1. I3 Na2 Rb1 (P-3m1, trigonal): PBE modulus of rigidity 6.6 GPa, E-modulus 17 GPa
2. C5 Gd1 Ta4 (C2/m, monoclinic): r²SCAN modulus of rigidity 184.9 GPa, E-modulus 451 GPa
3. Au1 Sc1 Si1 (P-62m, hexagonal): r²SCAN modulus of rigidity 66 GPa, E-modulus 169 GPa
4. Ag1 Cu2 Na3 O6 (C2/m, monoclinic): r²SCAN+rVV10 modulus of rigidity 36 GPa, E-modulus 92 GPa
5. Be2 Fe1 (Fd-3m, cubic): r²SCAN modulus of rigidity 153.2 GPa, E-modulus 345 GPa
6. Lu4 Pb2 Rb1 Te3 (R-3m, rhombohedral): r²SCAN modulus of rigidity 20 GPa, E-modulus 52 GPa
7. Cu1 Ir1 S3 (Cmc2₁, orthorhombic): r²SCAN modulus of rigidity 66 GPa, E-modulus 170 GPa
8. GdYZr3N5 (Cm): r²SCAN modulus of rigidity 154 GPa, E-modulus 374 GPa
9. cubic perovskite LiEuH₃: r²SCAN modulus of rigidity 52.5 GPa, E-modulus 116 GPa
10. Os1 Ta2 W1 (Fm-3m, cubic): r²SCAN modulus of rigidity 144 GPa, E-modulus 370 GPa
11. B1 Ba1 C1 O6 Y1 (P2₁/m, monoclinic): r²SCAN modulus of rigidity 41 GPa, E-modulus 104 GPa
12. Gd6 Hg2 N1 (P4/mmm, tetragonal): r²SCAN modulus of rigidity 27 GPa, E-modulus 71 GPa
13. Mg1 Ni1 Sc1 (Cmcm, orthorhombic): r²SCAN modulus of rigidity 29 GPa, E-modulus 76 GPa
14. Fe2 Lu1 Si2 (I4/mmm, tetragonal), no spin: r²SCAN modulus of rigidity 91 GPa, E-modulus 230 GPa
15. B1 C2 Sc2 (I4/mmm, tetragonal): PBE modulus of rigidity 71.7 GPa, E-modulus 183 GPa
16. C1 N2 Zn1 (R-3m, rhombohedral): r²SCAN+rVV10 modulus of rigidity 31 GPa, E-modulus 86 GPa
17. B2 P2 V2 W1 (P6₃/mmc, hexagonal): r²SCAN modulus of rigidity 182.9 GPa, E-modulus 439 GPa
18. Al1 Cr1 F7 Tl1 (Cmcm, orthorhombic): r²SCAN+rVV10 modulus of rigidity 35 GPa, E-modulus 87 GPa
19. Co3 P3 Re2 Ti1 (Amm2, orthorhombic): r²SCAN modulus of rigidity 127 GPa, E-modulus 330 GPa
20. Y3Hg2Ga4 (P-62m): r²SCAN modulus of rigidity 46 GPa, E-modulus 115 GPa
21. Th3Ni2RhAl3 (P-62m), no spin: r²SCAN modulus of rigidity 41 GPa, E-modulus 109 GPa
22. Re6BeB2 (P6222): r²SCAN modulus of rigidity 176 GPa, E-modulus 457 GPa
23. LiBeP (P4/nmm): r²SCAN modulus of rigidity 46.1 GPa, E-modulus 112 GPa
24. PdAuSn8 (C222): r²SCAN modulus of rigidity 24 GPa, E-modulus 64 GPa
25. fluorite-type CuAl₂: PBE modulus of rigidity 54 GPa, E-modulus 137 GPa; vs observed: CuAl2 (I4/mcm): shear modulus = 41.4 GPa (4.2 K, ultrasonic pulse-echo), Young's modulus = 110 GPa
26. Cu3Be2B2S7 (C2), no spin: PBE modulus of rigidity 53 GPa, E-modulus 135 GPa
27. Ni1 Sc1 Zn1 (Pnma, orthorhombic): PBE modulus of rigidity 31.7 GPa
28. CsRb2AuGe4 (Pmmn): r²SCAN+rVV10 modulus of rigidity 11.3 GPa, E-modulus 28.8 GPa
29. K3Sb (P63/mmc): r²SCAN+rVV10 modulus of rigidity 8 GPa, E-modulus 19 GPa
30. Be1 Co1 Si2 W2 (Ama2, orthorhombic): r²SCAN modulus of rigidity 166 GPa, E-modulus 415 GPa
31. Ge1 Pb1 Te2 (Cm, monoclinic): r²SCAN+rVV10 modulus of rigidity 21 GPa, E-modulus 53 GPa
32. Ti4C3N (Pm-3m): r²SCAN modulus of rigidity 210 GPa, E-modulus 503 GPa